Simulation summary

Calculations on Mg4HfTiSe8 [No. 17] with MS2 yield an average electron effective mass of 1.05 m0.
With GW (G0W0 from PBE), we obtain for SrPbHf2O6 [No. 123] a theoretical smallest valence-to-conduction band gap at the same k-point of 3.893 eV.
With optB88-vdW, we obtain for Hf2SSeTe2 [No. 156] (P3m1 ordered phase, 30% dissimilar pairs) (remark: doubtful: it includes the strain energy of another functional's geometry) a formation enthalpy of -1.22 eV/atom.
Calculations on WVO4 [No. 65] (under uniaxial strain of +2.4% in the [100] direction) with DFT-PBE yield an a of 6.804 Å, a cell length b of 6.857 Å, a unit cell dimension c of 2.834 Å, a mass density of 7.505 g/cm3, an average distance from each atom to its closest neighbor of 1.977 Å and a minimum first-shell coordination distance d_min of V of 1.986 Å.
Calculations on GeZnO2 [No. 156] with DFT-PBEsol yield an atomic volume of 14.3 Å3/atom.
Calculations on Cd2Sb2O7 [No. 227] with PET-OMat-S+D3(BJ) (machine-learned potential) yield an atomic volume of 12.7 Å3/atom.
Calculations on Cs2PbSnCl6 [No. 83] (under uniaxial strain of -2% in the [110] direction) with DFT-PBE yield an atomic volume of 35.8 Å3/atom.
Calculations on HgZnS2 [No. 156] with optB88-vdW yield a mh* (harmonic average over directions) of 0.203 m0, a Hill-averaged shear modulus GH of 14.29 GPa, an isotropic Young's modulus in the Voigt–Reuss–Hill (VRH) scheme of 40.04 GPa, a C11 of 79.13 GPa and a C12 of 54.91 GPa.
With PBE+D3(BJ), we obtain for TeSe5 [C2] (-2.4% biaxial strain in the (001) plane) an atomic volume of 24.6 Å3/atom.
Calculations on Cu5NiSn2 [No. 38] ((010)-plane biaxial strain: -2%) with PET-OMat-S (machine-learned potential) yield an atomic volume of 13.9 Å3/atom.
With DFT-PBE, we obtain for NbMoN2 [No. 164] (using the VMoN2 cell parameters) an average distance from each atom to its closest neighbor of 2.122 Å and a mean distance d_avg of the 6 nearest atoms from the Nb site of 2.133 Å.
With PBE+D3(BJ), we obtain for Zn2PCl [P3m1] an atomic volume of 22.2 Å3/atom.
With PET-OMat-S (machine-learned potential), we obtain for In3GaPAs3 [Pmm2] (+0.75% uniaxial strain along [100]) a strain energy of 0.370 meV atom⁻¹ and a uniaxial stress σ (positive in tension) of 0.569 GPa.
Calculations on CrTiCN [No. 160] (using the VTiCN cell parameters) with SCAN yield a total magnetic moment per atom of 0.61 μB per atom.
With WC, we obtain for Cd2SeTe [No. 115] ((001)-plane biaxial strain: +3%) a strain energy of 6.645 meV atom⁻¹ and an avg. in-plane stress (+ = tension) of 1.162 GPa.
Experimentally, unstrained La2O3 (Ia-3) has a volume of 18.62 Å³/atom (diffraction). Calculations on hexagonal La2O3 (under uniaxial strain of -1.5% in the [1-100] direction) with DFT-PBEsol yield an atomic volume of 15.9 Å3/atom.
Calculations on Ta2Mo2Co11Ni [No. 38] with MACE-MPA-0 (machine-learned potential) yield a formation enthalpy of -0.13 eV/atom.
Experiment gives CaWO4 (I41/a) a formation enthalpy of -387 kcal/mol (298 K). With DFT (LDA), we obtain for CaWO4 [No. 141] (remark: doubtful: it includes the strain energy of another functional's geometry) a formation enthalpy of -2.88 eV/atom.
With DFT-PBEsol, we obtain for MnFePtNi9 [No. 38] ((001)-plane biaxial strain: +1.2%) a total magnetic moment per atom of 0.99 μB per atom.
Calculations on A-type Sc2O3 with DFT-r2SCAN (remark: doubtful: it includes the strain energy of another functional's geometry) yield a structural energy difference relative to the R-3c form of 91.81 meV atom⁻¹.
Calculations on CaNi2Ge2 [No. 139] with DFT-PBEsol yield a ρλ along the c-axis of 11.09 10⁻¹⁶ Ω m².
With DFT (LDA), we obtain for Sc4AlGaN6 [C2] (on the lattice of Sc4AlInN6) (remark: doubtful) an average electron effective mass of 0.37 m0.
Calculations on Ba2TiSnO6 [No. 123] (under uniaxial strain of +1% in the [001] direction) with r²SCAN+rVV10 (remark: doubtful) yield a mh* (harmonic average over directions) of 1.159 m0.
With DFT-r2SCAN, we obtain for ZrSiC2 [No. 156] (remark: doubtful) an average electron effective mass of 0.65 m0.